formula	space group	functional	shear elastic modulus [GPa]	Young's modulus E [GPa]	measured
Sc6Ni5	Immm, no. 71	DFT (r2SCAN)	40	106	-
orthorhombic CaMoO3	-	r²SCAN+U	86	222	-
BeAu2SiTe4	I-4, no. 82	r²SCAN+rVV10	24	65	-
CaSnO3	Pnma, no. 62	r²SCAN+rVV10	90	229	shear modulus 89.3 GPa (powder, ultrasonic interferometry)
EuPaS4	I41/amd, no. 141	DFT (r2SCAN)	23	63	-
BaRuO4	P21/c	DFT (r2SCAN)	18	49	-
Ga4GeSb2Se	I-4	r²SCAN+rVV10	35	88	-
NiPd2Sn4	R-3m, no. 166	DFT (r2SCAN)	38	102	-
Nb2RuB2	P4/mnc, no. 128	DFT (PBEsol)	160	404	-
LiTiPd6	Fm-3m, no. 225	DFT (r2SCAN)	61	164	-
AgCuHgSnS4	I-4, no. 82	r²SCAN+rVV10	18	48	-
W4Mo5	I4/mmm	DFT (r2SCAN)	143	368	-